Simulation summary

Q: What does DFT-r2SCAN give for Pt5Cu2Al7 in Cmmm (-2.4% biaxial strain in the (001) plane)?
A: The a-axis lattice constant is 4.013 Å, the lattice constant b is 28.10 Å, the length of lattice vector c is 3.426 Å, the volumetric mass density is 11.10 g/cm3, the mean nearest-neighbour (NN) spacing is 2.615 Å and the shortest Cu nearest-neighbour distance is 2.610 Å.

Task: estimate the DFT-r2SCAN result for magnesium vanadium selenide (MgV$_2$Se$_4$) in #12.
Answer: a-axis lattice constant 13.90 Å, lattice constant b 3.469 Å, length of lattice vector c 6.096 Å, volumetric mass density 5.471 g/cm3, mean nearest-neighbour (NN) spacing 2.520 Å and cell angle beta (conventional cell) 114.1 degrees

Task: estimate the DFT-HSE06 result for monoclinic aluminum niobate in #12 (-0.75% uniaxial strain parallel to [010]).
Answer: a-axis lattice constant 12.14 Å, lattice constant b 3.733 Å, length of lattice vector c 6.466 Å, volumetric mass density 4.376 g/cm3, mean nearest-neighbour (NN) spacing 1.853 Å and shortest Nb nearest-neighbour distance 1.780 Å
Experimentally, AlNbO4 (C2/m) has a = 12.156, b = 3.735, c = 6.489 Å (X-ray powder diffraction, on the paper's own axes).

Q: What does DFT-r2SCAN give for In$_2$Ni$_3$Se$_2$ shandite?
A: The a-axis lattice constant is 5.422 Å, the length of lattice vector c is 14.16 Å, the volumetric mass density is 7.788 g/cm3, the mean nearest-neighbour (NN) spacing is 2.412 Å, the shortest Ni nearest-neighbour distance is 2.268 Å and the maximum first-shell bond length around nickel is 2.268 Å.
Experiment gives it a = 5.416, c = 14.202 Å (powder X-ray diffraction).

Q: What does DFT-r2SCAN give for the Nb-Ni compound NbNi in #51?
A: The a-axis lattice constant is 4.370 Å, the lattice constant b is 2.698 Å, the length of lattice vector c is 4.765 Å, the volumetric mass density is 8.962 g/cm3, the mean nearest-neighbour (NN) spacing is 2.619 Å and the shortest Ni nearest-neighbour distance is 2.619 Å.

Task: estimate the DFT-r2SCAN result for Mg$_3$N$_3$P in #194 (external pressure of 1.5 GPa).
Answer: a-axis lattice constant 3.501 Å, length of lattice vector c 16.83 Å, volumetric mass density 2.713 g/cm3, mean nearest-neighbour (NN) spacing 1.858 Å, shortest N nearest-neighbour distance 1.627 Å and maximum first-shell bond length around nitrogen 2.042 Å

Task: estimate the DFT-r2SCAN result for Sn3Si3C8 in R3m.
Answer: a-axis lattice constant 3.256 Å, length of lattice vector c 55.91 Å, volumetric mass density 5.207 g/cm3, mean nearest-neighbour (NN) spacing 1.897 Å, shortest C nearest-neighbour distance 1.585 Å and maximum first-shell bond length around carbon 2.206 Å

Q: What does HSE06+D3 give for Mg2Al2Se5 in P-3m1 (at 1 GPa)?
A: The a-axis lattice constant is 3.839 Å, the length of lattice vector c is 15.87 Å, the volumetric mass density is 4.079 g/cm3, the mean nearest-neighbour (NN) spacing is 2.441 Å, the shortest Se nearest-neighbour distance is 2.275 Å and the maximum first-shell bond length around selenium is 2.717 Å.
As measured, Mg2Al2Se5 (P-3m1) at ambient pressure has a = 3.88 Å.

Task: estimate the r2SCAN+D3(BJ) result for PtNb2S6 in P-1 (C2/m order).
Answer: a-axis lattice constant 3.437 Å, lattice constant b 6.611 Å, length of lattice vector c 8.277 Å, volumetric mass density 5.432 g/cm3 and mean nearest-neighbour (NN) spacing 2.414 Å

Task: estimate the DFT-r2SCAN result for barium indium oxide (BaIn$_2$O$_4$) in #11 (-1.6% equibiaxial strain in (100)).
Answer: a-axis lattice constant 6.438 Å, lattice constant b 4.288 Å, length of lattice vector c 7.965 Å, volumetric mass density 6.615 g/cm3, mean nearest-neighbour (NN) spacing 2.229 Å and shortest In nearest-neighbour distance 2.158 Å

Task: estimate the DFT-PBEsol result for AsGaIn$_4$Sb$_4$ in #44.
Answer: a-axis lattice constant 4.489 Å, lattice constant b 4.490 Å, length of lattice vector c 31.74 Å, volumetric mass density 5.665 g/cm3 and mean nearest-neighbour (NN) spacing 2.725 Å

Q: What does DFT-HSE06 give for BaTiAs2O8 in P-3 (+3% biaxial strain in the (0001) plane)?
A: The a-axis lattice constant is 5.296 Å, the length of lattice vector c is 7.491 Å, the volumetric mass density is 4.226 g/cm3, the mean nearest-neighbour (NN) spacing is 1.812 Å, the shortest O nearest-neighbour distance is 1.658 Å and the maximum first-shell bond length around oxygen is 1.936 Å.

Task: estimate the HSE06+D3 result for C$_6$H$_{12}$N$_3$OP in #160 (external pressure of 4 GPa).
Answer: a-axis lattice constant 8.726 Å, length of lattice vector c 7.071 Å, volumetric mass density 1.850 g/cm3, mean nearest-neighbour (NN) spacing 1.170 Å, shortest C nearest-neighbour distance 1.087 Å and maximum first-shell bond length around carbon 1.091 Å
As measured, C6H12N3OP (R3m) at ambient pressure has a = 9.28, c = 7.301 Å (diffraction).

Task: estimate the DFT-HSE06 result for Br$_2$ClCs$_3$ in #164.
Answer: a-axis lattice constant 5.121 Å, length of lattice vector c 12.57 Å, volumetric mass density 3.456 g/cm3 and mean nearest-neighbour (NN) spacing 3.606 Å

Q: What does DFT-r2SCAN give for tantalum tungsten molybdenum nitride (TaW$_4$MoN$_6$) in #187 (+1.5% equibiaxial strain in (11$\bar{2}$0))?
A: The a-axis lattice constant is 2.903 Å, the length of lattice vector c is 17.55 Å, the volumetric mass density is 14.39 g/cm3, the mean nearest-neighbour (NN) spacing is 2.191 Å, the shortest Ta nearest-neighbour distance is 2.227 Å and the maximum first-shell bond length around tantalum is 2.242 Å.

Task: estimate the DFT-HSE06 result for strontium zirconium oxide (Sr$_2$Zr$_3$O$_8$) in #12 (external pressure of 4 GPa).
Answer: a-axis lattice constant 11.65 Å, lattice constant b 6.510 Å, length of lattice vector c 5.440 Å, volumetric mass density 4.972 g/cm3, mean nearest-neighbour (NN) spacing 2.118 Å and shortest Zr nearest-neighbour distance 2.033 Å

Q: What does DFT-r2SCAN give for the V-Cr-Mo-Mn compound V$_2$CrMo$_3$Mn$_6$ in #107 (external pressure of 3 GPa)?
A: The a-axis lattice constant is 4.046 Å, the length of lattice vector c is 17.82 Å, the volumetric mass density is 8.782 g/cm3, the mean nearest-neighbour (NN) spacing is 2.462 Å, the shortest Mn nearest-neighbour distance is 2.422 Å and the maximum first-shell bond length around manganese is 2.861 Å.

Task: estimate the DFT-r2SCAN result for the Ta-W-Cu compound TaW$_3$Cu$_2$ in #65 (+3% uniaxial strain parallel to [010]).
Answer: a-axis lattice constant 3.214 Å, lattice constant b 4.402 Å, length of lattice vector c 12.83 Å, volumetric mass density 15.72 g/cm3, mean nearest-neighbour (NN) spacing 2.644 Å and shortest Cu nearest-neighbour distance 2.616 Å

Task: estimate the DFT-HSE06 result for magnesium cadmium mercury telluride (MgCd$_2$Hg$_2$Te$_5$) in #44.
Answer: a-axis lattice constant 4.633 Å, lattice constant b 4.634 Å, length of lattice vector c 32.61 Å, volumetric mass density 6.110 g/cm3, mean nearest-neighbour (NN) spacing 2.828 Å and shortest Mg nearest-neighbour distance 2.797 Å

Task: estimate the DFT-r2SCAN result for yttrium niobium oxide (Y$_5$Nb$_2$O$_{12}$) in #12 (+1% equibiaxial strain in (001)).
Answer: a-axis lattice constant 12.47 Å, lattice constant b 5.921 Å, length of lattice vector c 7.329 Å, volumetric mass density 5.298 g/cm3, mean nearest-neighbour (NN) spacing 2.133 Å and shortest Y nearest-neighbour distance 2.246 Å

Q: What does DFT-r2SCAN give for strontium copper arsenide (SrCu$_6$As$_2$) in #123?
A: The a-axis lattice constant is 4.117 Å, the length of lattice vector c is 8.520 Å, the volumetric mass density is 7.115 g/cm3 and the mean nearest-neighbour (NN) spacing is 2.530 Å.

Q: What does DFT-r2SCAN give for the Rh-Co-Ni compound Rh$_3$Co$_4$Ni in #25?
A: The a-axis lattice constant is 2.614 Å, the lattice constant b is 4.165 Å, the length of lattice vector c is 8.923 Å, the volumetric mass density is 10.31 g/cm3 and the mean nearest-neighbour (NN) spacing is 2.523 Å.

Q: What does DFT-PBEsol give for the Rh-Co-Ni compound RhCo$_2$Ni in #25 (-0.75% equibiaxial strain in (001))?
A: The a-axis lattice constant is 2.532 Å, the lattice constant b is 4.031 Å, the length of lattice vector c is 4.412 Å, the volumetric mass density is 10.31 g/cm3, the mean nearest-neighbour (NN) spacing is 2.472 Å and the shortest Co nearest-neighbour distance is 2.459 Å.

Q: What does DFT-PBEsol give for Ge$_3$S$_2$SeSnTe in #8 (external pressure of 1.5 GPa)?
A: The a-axis lattice constant is 26.44 Å, the lattice constant b is 3.942 Å, the length of lattice vector c is 6.797 Å, the volumetric mass density is 5.718 g/cm3, the mean nearest-neighbour (NN) spacing is 2.669 Å and the shortest Se nearest-neighbour distance is 2.626 Å.

Task: estimate the DFT-PBEsol result for Ga$_2$GeN$_4$Zn in #121.
Answer: a-axis lattice constant 4.519 Å, length of lattice vector c 8.876 Å, volumetric mass density 6.109 g/cm3 and mean nearest-neighbour (NN) spacing 1.907 Å

Task: estimate the DFT-HSE06 result for Y3Ta2N5O2 in I4/mmm (at 10 GPa).
Answer: a-axis lattice constant 3.953 Å, length of lattice vector c 19.40 Å, volumetric mass density 8.004 g/cm3, mean nearest-neighbour (NN) spacing 2.083 Å, shortest N nearest-neighbour distance 1.949 Å and maximum first-shell bond length around nitrogen 1.983 Å

Task: estimate the DFT-PBEsol result for rubidium scandium oxide (RbScO$_2$) in #166.
Answer: a-axis lattice constant 3.240 Å, length of lattice vector c 19.05 Å, volumetric mass density 4.672 g/cm3 and mean nearest-neighbour (NN) spacing 2.321 Å
Experimentally, RbScO2 (R-3m) has a = 3.25, c = 19.2 Å (α, α-NaFeO2 type, powder).

Q: What does DFT-r2SCAN give for the Nb-W compound NbW$_7$ in #123 (external pressure of 4 GPa)?
A: The a-axis lattice constant is 4.483 Å, the length of lattice vector c is 6.330 Å, the volumetric mass density is 18.01 g/cm3, the mean nearest-neighbour (NN) spacing is 2.740 Å, the shortest W nearest-neighbour distance is 2.737 Å and the maximum first-shell bond length around tungsten is 2.751 Å.

Q: What does DFT-r2SCAN give for As$_2$CsGe$_2$K in #156?
A: The a-axis lattice constant is 3.949 Å, the length of lattice vector c is 13.00 Å, the volumetric mass density is 4.417 g/cm3 and the mean nearest-neighbour (NN) spacing is 2.858 Å.

Task: estimate the DFT-PBEsol result for the Fe-Ir-Co compound Fe$_3$Ir$_3$Co$_8$ in #65 (+1.5% uniaxial strain parallel to [010]).
Answer: a-axis lattice constant 3.587 Å, lattice constant b 25.20 Å, length of lattice vector c 3.554 Å, volumetric mass density 12.57 g/cm3, mean nearest-neighbour (NN) spacing 2.469 Å and shortest Ir nearest-neighbour distance 2.525 Å

Q: What does DFT-PBEsol give for BrCe$_2$ClSe$_2$ in #115 (+1% uniaxial strain parallel to [001])?
A: The a-axis lattice constant is 4.312 Å, the length of lattice vector c is 7.863 Å, the volumetric mass density is 6.286 g/cm3, the mean nearest-neighbour (NN) spacing is 2.966 Å, the shortest Se nearest-neighbour distance is 2.945 Å and the maximum first-shell bond length around selenium is 3.774 Å.

Q: What does DFT-r2SCAN give for the Sc-Ru-Co-Ga compound Sc$_3$RuCoGa$_4$ in #174 (-0.8% equibiaxial strain in (0001))?
A: The a-axis lattice constant is 7.170 Å, the length of lattice vector c is 3.280 Å, the volumetric mass density is 6.524 g/cm3, the mean nearest-neighbour (NN) spacing is 2.605 Å, the shortest Sc nearest-neighbour distance is 2.631 Å and the maximum first-shell bond length around scandium is 3.280 Å.